First-principles data

SnAsI in Pnma
functional: DFT (r2SCAN)
minimum eigenvalue of the hole effective-mass tensor: 0.39 m0
largest principal effective mass of holes: 2.52 m0
hole DOS mass: 1.63 m0
VB1–VB2 splitting at the VBM: 0.44 eV
minimum energy spacing between the highest and second-highest valence bands near the band edge: 0.00 eV
magnitude of the exchange splitting of the valence band edge: 0.00 eV

Cs4PdGa5 intermetallic in I4mm
functional: DFT (r2SCAN)
⟨σ_abs⟩/V over the 700–1350 nm band for a small sphere in H₂O: 4.4 μm² per μm³
⟨σ_abs⟩/V over the 400–700 nm band for a small sphere in H₂O: 20.3 μm² per μm³

NiAl3Ge in R-3m
functional: DFT (r2SCAN)
width of the photon-energy interval showing hyperbolic behaviour: 0.00 eV
CIE 1976 a,b chroma: 21
lightness index L*: 89
CIELAB red–green component: -3
b* color value (+ yellow, − blue): 21
minimum plasma energy over polarizations: 7.42 eV

barium cadmium telluride (BaCdTe2) in Pnma
functional: r2SCAN+rVV10
heat of formation: -1.28 eV/atom

zinc-blende silver iodide
functional: r2SCAN, for one domain at 0 K
magnitude of d33 along [001]: 0.0 pC/N

PdCuBe2 intermetallic in Fm-3m
functional: DFT (PBE)
net magnetic moment μ: 0.00 μ_B/atom

zinc azide in I-42d
functional: DFT (r2SCAN)
heat of formation: 0.44 eV/atom
observed: Zn(N3)2 (phase not stated): formation enthalpy = 52 kcal/mol (298.15 K)

barium nickel germanide (BaNiGe) in Pnma
functional: r2SCAN, from the optical spectrum
Drude plasma energy ħω_p: 1.88 eV

Cd3I5Br in Pmmn
functional: r2SCAN+rVV10
frequency of the lowest-lying optic mode at the zone centre: 4 cm-1
top of the phonon spectrum at Γ with the LO–TO correction applied: 182 cm-1

scheelite-type hafnium silicate
functional: DFT (r2SCAN)
static relative permittivity: 14.0
observed: HfSiO4 (amorphous): static permittivity = 11

niobium nickel antimonide (NbNi6Sb) in P-6m2
functional: DFT (r2SCAN)
volume: 12.2 Å³/atom

Li2TlIn intermetallic in F-43m
functional: DFT (r2SCAN)
heat of formation: -0.27 eV/atom

NbSe2Cl2 in C2/m
functional: r2SCAN+rVV10 with independent particles and HSE06's gap, at long wavelengths
independent-particle birefringence Δn in the long-wavelength limit: 0.227
zero-frequency IPA refractive index n(0): 2.60

alpha-gold monoselenide
functional: r2SCAN+rVV10
width of the photon-energy interval showing hyperbolic behaviour: 0.11 eV
CIE 1976 a,b chroma: 3
lightness index L*: 69
CIELAB red–green component: 1
b* color value (+ yellow, − blue): 3
minimum plasma energy over polarizations: 0.19 eV

SeI2Br in Imm2
functional: DFT (r2SCAN)
net magnetic moment μ: 0.00 μ_B/atom

Li2PdSn in F-43m
functional: DFT (r2SCAN)
heat of formation: -0.59 eV/atom

lithium gold selenide (LiAuSe) in Cmme
functional: r2SCAN+rVV10
mass per unit volume: 7.38 g/cm^3
formation energy with respect to competing phases: 64 meV atom⁻¹
cohesive energy (E_coh): 3.39 eV/atom

lead titanium oxide (Pb3Ti2O7) in Imm2
functional: r2SCAN+rVV10
volume: 14.3 Å³/atom

HfMo2 intermetallic in Fd-3m
functional: DFT (r2SCAN)
volume: 17.9 Å³/atom
observed: volume = 17.90 Å³/atom (diffraction)

LiPd3Al6 in P-3m1
functional: DFT (r2SCAN)
net magnetic moment μ: 0.00 μ_B/atom

NaPbSb in P63mc
functional: r2SCAN+rVV10
net magnetic moment μ: 0.00 μ_B/atom

lutetium nickel silicide (LuNiSi3) in Cmmm
functional: DFT (r2SCAN)
electrical resistivity due to phonon scattering at 300 K in the direction of highest conductivity, calculated with r²SCAN: 16.50 micro-ohm cm
r2SCAN electrical resistivity anisotropy ratio (max/min): 4.48
electrical resistivity due to phonon scattering at 77 K, calculated with Ziman's formula and the r2SCAN functional: 3.22 micro-ohm cm
temperature coefficient of the phonon-limited resistivity at 300 K in r2SCAN: 0.377 % per K
Drude relaxation time at 300 K (r2SCAN): 10.3 fs
unscreened plasma frequency ωp from the r²SCAN functional: 4.42 eV

calcium beryllium nitride (CaBe2N2) in P-3m1
functional: an independent-particle absorption spectrum (r2SCAN, shifted to HSE06's gap)
ε∞ (IPA): 4.80
independent-particle birefringence Δn in the long-wavelength limit: 0.108
zero-frequency IPA refractive index n(0): 2.19
Vd: 26.7
variation of the optical absorption onset with polarisation: 0.27 eV
theoretical absorption onset relative to the band gap: 1.15 eV

Sr2MgWO6 in Fm-3m
functional: an optimally tuned hybrid (PBE-based)
tuned short-range exact-exchange admixture: 24.8 %
spread of the WF selected for tuning: 1.20 Å²